PBEsol run on orthorhombic UVC2 (space group Pnma), (100) surface plane, 13.8 Å film finished: surface energy = 3.6 J/m2
r2SCAN run on orthorhombic SrRh2B2 (space group Fddd), (010) surface plane, 4.7 Å film finished: average distance from each atom to its closest neighbor = 2.157 angstrom, vertical distance between the film's topmost and bottommost nuclei = 3.022 angstrom, separation of the closest pair of atoms = 1.929 angstrom
HSE06 run on PbSbO2I, slab model of the (110) surface, about 11 Å thick (on the ordered crystal's own axes) finished: valence band maximum below the vacuum level = 6.4 eV
BEEF-vdW run on monoclinic CaSc4Se5 (space group C2/m) finished: mean density of states in a window of roughly ±0.4 eV centred on E_F = 0.521 states/eV per atom
SOGGA run on Rb2CuAuCl2Br4 (space group I4/mmm), Te substituting for Br, 1 in 12 finished: net spin magnetisation per cell = 0.994 Bohr magnetons, highest spin magnetic moment among all atomic sites = 0.405 Bohr magnetons
PET-MAD-S 1.6 (machine-learned potential) run on monoclinic CsK5H4F2 (space group C2/m) finished: transverse acoustic velocity v_T in polycrystalline form = 2.318 km s⁻¹, Debye temperature derived from elastic moduli = 271.5 K
HSE06 run on Sc6MgZnO2 (space group Fm-3m) finished: mean density of states in a window of roughly ±0.4 eV centred on E_F = 0.393 states/eV per atom, VRH shear modulus G = 76.81 GPa, Young's modulus (Voigt–Reuss–Hill average) = 182.8 GPa, maximum zone-centre vibrational frequency of the computational cell = 448.6 cm-1, mixing enthalpy with respect to Pm-3m Sc3ZnO and Pm-3m Sc3MgO = 9.471 meV atom⁻¹, isotropic Poisson ratio (VRH) = 0.190
BEEF-vdW run on tetragonal TiNi2Si2 (space group I4/mmm), neutral C interstitial, 25-atom cell finished: mean density of states in a window of roughly ±0.4 eV centred on E_F = 0.596 states/eV per atom
HSE12s run on tetragonal MoPt6Pd (space group P4/mmm) finished: theoretical bandgap = 0.0 eV
PBEsol run on hexagonal Y3Sc2Sb3 (space group P6_3/mcm) finished: mean density of states in a window of roughly ±0.4 eV centred on E_F = 0.812 states/eV per atom
r2SCAN run on monoclinic La2Ni3Ga2 (space group P2_1/m), neutral vacancy on the Ni sublattice (6-fold site), 28-atom cell finished: mean density of states in a window of roughly ±0.4 eV centred on E_F = 0.623 states/eV per atom
HSE06 run on tetragonal Ta2Ge (space group I4/mcm), (101) surface plane, 4.0 Å film finished: workfunction = 4.3 eV
PBEsol run on wurtzite zinc selenide (space group P6_3mc), Sn on the Zn site, 1 in 18 finished: substitution energy E_sub = 1.8 eV
HISS run on Ba4Ag2N, (010) film, about 12 Å thick (on the ordered crystal's own axes), with Sr for the outermost Ba finished: mean density of states in a window of roughly ±0.2 eV centred on E_F = 0.699 states/eV per atom
HSE06 run on Y2Rh3PdIn2 (space group P3m1), neutral In-on-Pd antisite, 32-atom cell finished: mean density of states in a window of roughly ±0.4 eV centred on E_F = 0.441 states/eV per atom
HSEsol run on tetragonal Zr2Ni2InSb (space group I-42d) (remark: doubtful) finished: electron effective mass m* = 0.37 m₀
r²SCAN+D3(BJ)-ATM run on orthorhombic Ca2In8Ga (space group Cmmm), Sn on the In site (site 3 of 3), 1 in 24 finished: substitution energy E_sub = 0.2 eV
PET-OMat-S (machine-learned potential) run on rhombohedral Ca3LaNi8 (space group R3m), neutral vacancy on the Ca sublattice (next to 4 Ca and 12 Ni), 36-atom cell, from the pure elements finished: formation enthalpy = 0.9 eV
r2SCAN run on monoclinic PdAu2Cu2Zn2 (space group C2/m), (001) surface plane, 18.8 Å film finished: surface energy = 1.4 J/m2
BLYP run on rhombohedral Ru3Co5Si8 (space group R3), Pt on the Co site (next to 7 Si), 1 in 10 finished: spin polarization near the Fermi level = -7.48 %, net spin magnetisation per cell = 1.573 Bohr magnetons, highest spin magnetic moment among all atomic sites = 0.297 Bohr magnetons
rVV10 run on triclinic H3CdSI3 (space group P1), two-dimensional structure, 2 layers (remark: doubtful) finished: valence band maximum below the vacuum level = 5.3 eV
HSE06 run on AgAlSe2 (space group P-4m2), Sn substituting for Al, 1 in 8 finished: theoretical largest gap near E_F = 0.652 eV, theoretical HOMO-LUMO energy gap ΔE_HL = 0.329 eV, net spin magnetisation per cell = 1 Bohr magnetons, highest spin magnetic moment among all atomic sites = 0.172 Bohr magnetons; vs expt.: undoped AgAlSe2 (I-42d): band gap 2.55 eV
HSE06 run on monoclinic Tl3In2I5 (space group C2/m), neutral In-on-Tl antisite (site 2 of 2), 30-atom cell, from the pure elements (remark: doubtful: it includes the strain energy of another functional's geometry) finished: formation enthalpy = 0.5 eV
r²SCAN+D3(BJ) run on Mo2SSeTe2 (space group Cm), sheet, 4 layers (remark: doubtful) finished: E_vac − E_CBM = 4.5 eV